First-principles data

According to MACE-MPA-0 (machine-learned potential), Ga₆NiLi in P4/mmm, tetragonal has a volume per atom of 18 Å³/atom.
According to r2SCAN, ZnCoHfSc in P4mm, tetragonal has a volume per atom of 17 Å³/atom.
According to EAM (force field), Cu₄TaMg in F-43m, cubic (+1.5% biaxial strain in the (001) plane) has a volume per atom of 15 Å³/atom.
According to r2SCAN, In₂Au in Pnma, orthorhombic (+1.6% biaxial strain in the (100) plane) has a volume per atom of 23 Å³/atom. Experimentally, unstrained In2Au (Fm-3m) has a volume of 22.91 Å³/atom (diffraction).
According to rVV10, XeC₂O₄F₂ in C2/m, monoclinic (-1.5% biaxial strain in the (100) plane) has a volume per atom of 17 Å³/atom.
According to r2SCAN+D3(BJ), C₁₀H₈Br₂Cl₂N₂Pd in P-1, triclinic (at 2 GPa) has a volume per atom of 12 Å³/atom. In experiments on C10H8Br2Cl2N2Pd (P-1) at ambient pressure, the volume is 14.00 Å³/atom (150 K, diffraction).
According to PBEsol, AlGa₅P₃As₃ in P3m1, trigonal has a volume per atom of 21 Å³/atom.
At the r2SCAN level, Ni₄IrW in F-43m, cubic (-0.5% biaxial strain in the (001) plane) shows a volume per atom of 12 Å³/atom.
According to PET-OMAD-S (machine-learned potential), SnGeS₂ in R-3m, rhombohedral has a volume per atom of 21 Å³/atom.
At the rSCAN level, Cu₂Se (copper(I) selenide) in Pn-3m, cubic shows a volume per atom of 23 Å³/atom. When Cu2Se (F-43m) is measured, the volume is 16.60 Å³/atom (diffraction).
At the PET-OMat-S+D3(BJ) (machine-learned potential) level, LiH₃O₂ in C2/m, monoclinic (+1.5% biaxial strain in the (001) plane) shows a volume per atom of 7 Å³/atom. Measurements on unstrained LiH3O2 (C2/m) find a volume of 7.59 Å³/atom (diffraction).
According to PET-OMat-S (machine-learned potential), Zn₃CuPt₄ in I4/mmm, tetragonal has a volume per atom of 14 Å³/atom.
According to r2SCAN, Al₃Ti₂Hf₂ in P6/mmm, hexagonal (+3% uniaxial strain along [1-100]) has a volume per atom of 18 Å³/atom.
At the r2SCAN level, Al₄Mn₄Si₃Ge in I4mm, tetragonal (spins ferromagnetic) (remark: doubtful) shows a volume per atom of 14 Å³/atom.
At the MACE-MPA-0 (machine-learned potential) level, CrCo7 in P4/mmm (+1.5% biaxial strain in the (001) plane) shows a volume per atom of 11 Å³/atom.
At the r2SCAN level, CuCo in Pm-3m, cubic (at 10 GPa) shows a volume per atom of 11 Å³/atom.
According to MACE-MPA-0 (machine-learned potential), CdMg₃CsP₃ in Pmm2, orthorhombic has a volume per atom of 26 Å³/atom.
At the MACE-MPA-0 (machine-learned potential) level, SnMgP₂O₈ in C2/m, monoclinic (+0.5% biaxial strain in the (010) plane) shows a volume per atom of 12 Å³/atom.
According to r2SCAN, SnPb₄STe₄ in I4mm, tetragonal has a volume per atom of 33 Å³/atom.
According to PET-MAD-S 1.6 (machine-learned potential), Mg2Sc6N in Fm-3m has a volume per atom of 21 Å³/atom.
At the PBEsol level, Tl₂AuTi in P4/mmm, tetragonal shows a volume per atom of 20 Å³/atom.
At the PBEsol level, WNb6 in I4/mmm shows a volume per atom of 17 Å³/atom.
According to PBEsol, Pt₃Sc₂Ca in P4/mmm, tetragonal (+1.5% uniaxial strain along [001]) has a volume per atom of 19 Å³/atom.
At the PET-OMat-S (machine-learned potential) level, LiNbS2 in P-6m2 shows a volume per atom of 16 Å³/atom. Experimentally, LiNbS2 (P63/mmc) has a volume of 15.49 Å³/atom (diffraction).